{"formula": "ordered Al0.75In0.25P", "sg": "Cm", "xc": "HSE06", "calculated bandgap [eV]": 2.44}
{"formula": "PtS3SeSn", "sg": "Cm", "case": "under uniaxial strain of +2% in the [001] direction", "xc": "r²SCAN+D3(BJ)", "ΔE vs. the undeformed cell [meV per atom]": 3.587, "σ (uniaxial, tension positive) [GPa]": 2.647}
{"formula": "YNi4Ga", "sg": "Cmmm", "xc": "HSE06", "Debye temperature derived from elastic moduli [K]": 398.1}
{"formula": "AlMoPd6", "sg": "P4/mmm", "xc": "HSE06", "net magnetization [μ_B/atom]": 0.21}
{"formula": "AsCd4CsP2", "sg": "P4/mmm", "xc": "r2SCAN", "cell parameter a [Å]": 4.468, "cell length c [Å]": 10.84, "density ρ [g/cc]": 5.521, "average distance from each atom to its closest neighbor [Å]": 2.813}
{"formula": "O6Ra2SrW", "sg": "C2/m", "xc": "DD-RSH-CAM+SOC", "calculated minimum direct energy gap [eV]": 5.605}
{"formula": "Cd4Hg2S4SeTe", "sg": "P1", "case": "+1.5% equibiaxial strain in (001)", "xc": "Stillinger-Weber (force field)", "remark": "without LO-TO splitting", "highest Γ-point phonon frequency [1/cm]": 355}
{"formula": "MoRuTaV", "sg": "P4mm", "xc": "PBEsol", "formation energy from the elements [eV per atom]": -0.26}
{"formula": "AgBa2IrN", "sg": "P4/mmm", "xc": "HSE06", "density of states within about 0.4 eV of the Fermi energy [states/eV per atom]": 0.341}
{"formula": "HScSe", "sg": "P-6m2", "xc": "PET-OMat-S (machine-learned potential)", "bulk elastic modulus [GPa]": 81}
{"formula": "ordered SnSe0.5Te0.5", "sg": "P4/nmm", "xc": "HSE06", "remark": "doubtful: it includes the strain energy of another functional's geometry", "formation energy from the elements [eV per atom]": -0.31}
{"formula": "AsAu2O8P", "sg": "C2", "case": "under uniaxial strain of +2.4% in the [010] direction", "xc": "r2SCAN", "static relative permittivity": 5.8}
{"formula": "BaOSb2Sr3", "sg": "I4mm", "xc": "PBEsol", "bulk elastic modulus [GPa]": 40}
{"formula": "VPt3", "sg": "Pm-3m", "case": "+1% uniaxial strain along [111]", "xc": "PBEsol", "remark": "doubtful", "net magnetization [μ_B/atom]": 0.31, "expt.": "unstrained VPt3 (Pm-3m): saturation moment per atom = 0.025 μB (4.2 K, high-field magnetization to 150 kOe)"}
{"formula": "Ta3VW2", "sg": "P4/mmm", "xc": "PBEsol", "elastic constant C33 [GPa]": 341.2, "elastic constant C44 [GPa]": 57.68, "Voigt-Reuss-Hill Poisson ratio ν_VRH": 0.370, "longitudinal acoustic velocity (polycrystalline average) [km s⁻¹]": 4.456, "transverse acoustic velocity v_T in polycrystalline form [km s⁻¹]": 2.027, "Debye temperature derived from elastic moduli [K]": 269.1}
{"formula": "Ag2AuMg3", "sg": "P4/mmm", "xc": "MS-PBEl", "density of states within about 0.2 eV of the Fermi energy [states/eV per atom]": 0.287}